Computed values

With PBE, we obtain for TaWCN (space group R3m) an average DOS within approximately ±0.2 eV of the Fermi level of 0.322 states/eV per atom and an avg. Fermi velocity v_F of 6.648 10⁵ m/s. With GFN1-xTB (tight binding), we obtain for ordered W0.5Mo0.5SSe (space group Pm) (-4.5% biaxial strain in (001), no Poisson relaxation) a lowest zone-center optical phonon frequency (negative if imaginary) of 119.3 1/cm. With PBE+U, we obtain for Ca2ScCoO5 (space group Ima2) a cell volume per atom of 13.3 Å³ per atom. With MACE-MPA-0 (machine-learned potential), we obtain for a sheet of HfSn2SSe5 (-1.5% biaxial strain in its plane) a strain-induced change in total energy of 4.499 meV per atom and an average in-plane stress (tensile positive) of -1.167 N/m. Calculations on MgHgSe2 (space group Pm) with PBEsol yield a cell volume per atom of 27.5 Å³ per atom. With HSE06, we obtain for cesium sodium indium chloride (space group Fm-3m) a theoretical VBM–CBM gap of 4.65 eV. Measurements on it find an optical gap of 4.9 eV (powder, UV-vis absorption). Calculations on Ti5Se4 (space group I4/m) ((001) in-plane biaxial strain of +1.5%) with PBE yield a cell volume per atom of 18.7 Å³ per atom. With RPBE, we obtain for hexagonal ZrP (space group P63/mmc) (remark: doubtful: the average over energy may be far from the value at the Fermi level itself, and can even change the other way) an average DOS within approximately ±0.2 eV of the Fermi level of 0.303 states/eV per atom. Calculations on ordered Sn0.5Ge0.5Si2N4 (space group Pm) ((001) in-plane biaxial strain of -1.5%) with GFN1-xTB (tight binding) yield a strain-induced change in total energy of 4.618 meV per atom and a mean in-plane normal stress in the tension-positive convention of -4.239 GPa. With WC, we obtain for YGa5N6 (space group P-3m1) (on the lattice of YSc5N6) a theoretical VBM–CBM gap of 0.00 eV. Calculations on wurtzite indium monophosphide with PBE (remark: without LO-TO splitting) yield a highest phonon wavenumber at q = 0 (without LO–TO splitting) of 314 1/cm. When InP (F-43m) is measured, the highest zone-centre phonon is 304 cm⁻¹ (at room temperature, by Raman scattering, on a single crystal). Calculations on MgCd2Zn3O6 (space group C222) with SevenNet-0 (machine-learned potential) yield a lowest zone-center optical phonon frequency (negative if imaginary) of 81.23 1/cm. With HSE06@PBE, we obtain for ordered SnS0.5Se1.5 (space group P-3m1) (at p = 1.5 GPa) a theoretical VBM–CBM gap of 1.23 eV. Calculations on SrEuSn3 (space group Pnna) with PBE+U yield a heat of formation of -0.49 eV atom⁻¹. With PBE, we obtain for hexagonal close-packed rhenium (remark: without LO-TO splitting) a highest phonon wavenumber at q = 0 (without LO–TO splitting) of 112 1/cm. Calculations on indium(II) telluride (space group P6_3/mmc) ((0001) in-plane biaxial strain of -1.2%) with PBE+D3(BJ) yield a strain component in the direction normal to (0001) of 0.649 %.